Computed values

Within mBEEF, the (11-20) surface of NiCuAl3 [R3m] (6.9 Å film) (remark: doubtful) is found to have a density of states within about 0.2 eV of the Fermi level of 0.444 states/eV per atom.
Al2GaN2P [P3m1] was studied in BEEF-vdW (remark: doubtful: it includes the strain energy of another functional's geometry), where its formation energy equals -0.56 eV/atom.
Zn substituting for Al (site 1 of 2) in RbAlS2 [C2] (12.5% Zn) was studied in r2SCAN, where its lattice constant a equals 12.44 Å, its lattice constant b equals 7.186 Å, its lattice constant c equals 5.838 Å, its mean distance from the doped site to its 4 nearest neighbours equals 2.339 Å and its change in volume per atom equals 0.078 %.
the Ge2Te3 (11-20) surface [R-3m] (thickness t = 6.1 Å) was studied in WC, where its density of states within about 0.2 eV of the Fermi level equals 0.419 states/eV per atom.
Within PBEsol, the UCs2O4 (100) surface [I4/mmm] (thickness t = 4.4 Å) is found to have an electron affinity of 1.85 eV.
Measurements on SnO2 (Pbcn) find a band gap of 3.74 eV (film, optical transmission). Within PBEsol, the (110) surface of alpha-PbO2-type SnO2 [Pbcn] (11.0 Å film) is found to have a calculated smallest direct gap of 1.176 eV.
Bi substituting for Zn in Mg2ZnO3 [P-3m1] (1 in 4) was studied in PBEsol, where its calculated widest gap near the Fermi level equals 2.147 eV and its calculated gap between filled and empty levels equals 0.000 eV.
Li(Cu) (site 1 of 3) in AlCu3Ca4 [Pmm2] (1 of 12 replaced) was studied in rev-vdW-DF2, where its density of states within about 0.4 eV of the Fermi level equals 0.671 states/eV per atom.
Within PBEsol, Pb(Co) in B2 CoTi (1 of 16 replaced) is found to have a density of states within about 0.4 eV of the Fermi level of 1.152 states/eV per atom, a spin polarisation near the Fermi level of 7.26 %, a net spin moment of the cell of 10.4 μB and a largest spin moment on one atom of 0.933 μB.
Within rMS-RPBEl, In substituting for Ge (site 1 of 3) in Ge3Si3C4 [Imm2] (1 in 15) is found to have a density of states within about 0.4 eV of the Fermi level of 0.115 states/eV per atom.
Ag7Te3Se [Cm] was studied in PBEsol, where its density of states within about 0.4 eV of the Fermi level equals 0.347 states/eV per atom.
Within WC, the Ti3AsSe3 (11-20) surface [P63/m] (thickness t = 9.8 Å) is found to have a density of states within about 0.2 eV of the Fermi level of 0.628 states/eV per atom.
Within PBEsol, Ag(Pd) in Sn4PdPtCa2 [Amm2] (1 of 4 replaced) is found to have a density of states within about 0.4 eV of the Fermi level of 0.346 states/eV per atom.
Within rev-vdW-DF2, Ir(In) (6-fold site) in In3Se4 [R-3m] (1 of 12 replaced) (remark: doubtful: it includes the strain energy of another functional's geometry) is found to have a substitution energy of 1.26 eV.
Within r2SCAN, the (001) surface of FePdNi3 [P-1] (10.7 Å film) is found to have a work function of 4.27 eV.
Within HSE06, Cs2SeF2Cl4 [I4/mmm] is found to have a calculated widest gap near the Fermi level of 3.391 eV and a calculated gap between filled and empty levels of 3.391 eV.